Calculated properties

TPSS gives Li3SbO4 (Pmn21) a conduction-band effective mass of 0.53 mₑ. PBE+D3(BJ) predicts that ZnSiN2 (P-6m2) has a unit cell dimension a of 3.137 Å, a c-axis length of 5.404 Å, a D_calc of 4.381 g cm⁻³ and a mean distance to the closest neighbouring atom of 1.811 Å. rev-vdW-DF2 gives rhombohedral graphite (C) (R-3m) (started as R-3m (form 1)) (remark: doubtful: the gap is so narrow that the bands may be crossed or inverted) a calculated band gap of 0.02 eV. Experiment gives C (diamond, Fd-3m) a band gap of 5.47 eV (300 K). PBE+D3(BJ) predicts that Ga4Al4P7As (P3m1) (uniaxial [0001] strain of -1%) has a calculated band gap of 1.23 eV. MACE-MPA-0 (machine-learned potential) predicts that Ti3V2Ge3 (P6_3/mcm) (uniaxial [0001] strain of +0.8%) has a V/N of 15.3 Å³/atom. PET-OMat-S (machine-learned potential) predicts that V3MoO6 (R3) (uniaxial [0001] strain of -1.2%) (remark: doubtful: it relaxed to a cell whose proportions differ from the given one's by over 8%) has a strain energy of 0.842 meV per atom and a uniaxial stress (tension positive) of -1.960 GPa. PBE gives W (Im-3m) a V/N of 16.0 Å³/atom. In experiments on W (Im-3m), the volume is 15.85 Å³/atom (298 K, diffraction). HSE06@PBE gives an atomically thin sheet of SnBi2Te4 a calculated band gap of 0.91 eV. HSE06@PBE gives BaPbLaPO6 (F-43m) (+2% biaxial strain in the (001) plane) a calculated band gap of 4.33 eV. PBEsol predicts that Si4CSn3 (Pm) (+3% uniaxial strain along [010]) has a D(E) averaged from about 0.2 eV below to about 0.2 eV above E_F of 0.239 states/eV per atom, a strain energy of 3.019 meV per atom and a uniaxial stress (tension positive) of 0.772 GPa. EAM (force field) gives Fe3PtNi4 (P4/mmm) (remark: without LO-TO splitting) a maximum zone-center phonon frequency (no LO-TO splitting) of 302 cm^-1. GFN1-xTB (tight binding) gives rock-salt SiC (Fm-3m) (+3.6% uniaxial strain along [111], other dimensions held) a strain energy of 19.87 meV per atom and a uniaxial stress (tension positive) of 18.67 GPa.